{"formula": "titanium nitride (TiN)", "sg": "No. 194", "xc": "r²SCAN", "heat of formation [eV per atom]": -1.89, "lab value": "TiN (cubic, Fm-3m): formation enthalpy = -338 kJ/mol (298 K)"}
{"formula": "silver telluride (Ag2Te3)", "sg": "No. 18", "xc": "r2SCAN+rVV10", "heat of formation [eV per atom]": -0.03}
{"formula": "lithium copper platinum oxide (LiCuPtO2)", "sg": "No. 63", "xc": "r²SCAN", "heat of formation [eV per atom]": -1.02}
{"formula": "SrCoSn3 intermetallic", "sg": "No. 107", "xc": "r²SCAN", "heat of formation [eV per atom]": -0.30}
{"formula": "Ca2NiHg intermetallic", "sg": "No. 225", "xc": "r²SCAN", "heat of formation [eV per atom]": -0.18}
{"formula": "Si8BAs", "sg": "No. 82", "xc": "r²SCAN", "heat of formation [eV per atom]": 0.00}
{"formula": "NaGeN", "sg": "No. 186", "xc": "HSE06", "heat of formation [eV per atom]": -0.11}
{"formula": "magnesium palladium arsenide (Mg3Pd4As4)", "sg": "No. 215", "xc": "r²SCAN", "heat of formation [eV per atom]": -0.45}
{"formula": "lanthanum iridium germanide (LaIr2Ge2)", "sg": "No. 129", "xc": "r²SCAN", "heat of formation [eV per atom]": -0.87}
{"formula": "gallium aluminum oxide (GaAlO3)", "sg": "No. 167", "xc": "HSE06", "heat of formation [eV per atom]": -2.30}
{"formula": "LiSrLaCl6", "sg": "P3", "xc": "r2SCAN+rVV10", "heat of formation [eV per atom]": -2.71}
{"formula": "Zr2NaAsTe2", "sg": "No. 166", "xc": "r2SCAN+rVV10", "heat of formation [eV per atom]": -1.24}
{"formula": "rubidium lanthanum fluoride (RbLa2F7)", "sg": "No. 194", "xc": "r²SCAN", "heat of formation [eV per atom]": -4.15}
{"formula": "CaAl2Te4", "sg": "R-3m", "xc": "r2SCAN+rVV10", "heat of formation [eV per atom]": -0.85}
{"formula": "lithium cerium boride (LiCeB)", "sg": "No. 189", "xc": "r²SCAN", "heat of formation [eV per atom]": 0.08}
{"formula": "Hf3Tc2Zn intermetallic", "sg": "No. 164", "xc": "r²SCAN", "heat of formation [eV per atom]": -0.47}
{"formula": "KAsF6", "sg": "No. 166", "xc": "r2SCAN+rVV10", "heat of formation [eV per atom]": -2.68}
{"formula": "Zn2Te3O8", "sg": "No. 15", "xc": "HSE06", "heat of formation [eV per atom]": -1.17, "lab value": "formation enthalpy = -1722 kJ/mol (powder, 298.15 K, acid-solution calorimetry in 5 N HCl)"}
{"formula": "Tl2PoI6", "sg": "No. 225", "xc": "r2SCAN+rVV10", "heat of formation [eV per atom]": -0.42}
{"formula": "Co2NiBe5 intermetallic", "sg": "No. 139", "xc": "r²SCAN", "heat of formation [eV per atom]": -0.27}
{"formula": "Li2Si4O9", "sg": "No. 148", "xc": "r2SCAN+rVV10", "heat of formation [eV per atom]": -2.90}
{"formula": "potassium telluride (KTe)", "sg": "No. 63", "xc": "r2SCAN+rVV10", "heat of formation [eV per atom]": -0.98}
{"formula": "barium lead chloride (BaPb2Cl6)", "sg": "No. 150", "xc": "vdW-DF-cx", "heat of formation [eV per atom]": -1.78}
{"formula": "calcium cadmium hydride (CaCdH)", "sg": "No. 63", "xc": "r²SCAN", "heat of formation [eV per atom]": -0.41}